DFT results

Formula  Space group  Functional  Result  experimental value
CaMn₃TiO₈  Cm  r2SCAN  V/N 11.2 Å^3/atom  -
Pr₃MnBi₅  P6₃/mcm  r2SCAN  density 9.46 g/cm3; E_hull (compound itself excluded from the hull) 92 meV atom⁻¹; DOS at E_F 0.38 per eV per atom  -
K2Mg2Si2O7  P-31m  r2SCAN  density 3.33 g/cm3; E_hull (compound itself excluded from the hull) 10 meV atom⁻¹; energy of cohesion 5.46 eV atom⁻¹  -
Li₂Ni₃CuB₃  C222  r2SCAN  calculated bandgap 0.00 eV  -
Rb2K4S3  Amm2  HSE06  calculated direct gap E_g^dir 3.08 eV  -
Ag2RuTaO6  R-3  r2SCAN  E_form -1.47 eV atom⁻¹  -
Li₂YAgP₂  P3m1  HSE06  calculated bandgap 0.88 eV  -
CsBi2CuS4  R3m  r²SCAN+rVV10  E_form -0.61 eV atom⁻¹  -
Na₂PtTe  Cmcm  rev-vdW-DF2  V/N 23.8 Å^3/atom  -
NaInTe₂  R3̄m  HSE06  calculated bandgap 0.53 eV  -
Rb₂MgGeTe₄  I4̄2m  r²SCAN+rVV10  E_form -0.86 eV atom⁻¹  -
VIr₃  I4/mmm  PBE  V/N 14.1 Å^3/atom  VIr3 (Pm-3m): volume = 13.83 Å³/atom (diffraction)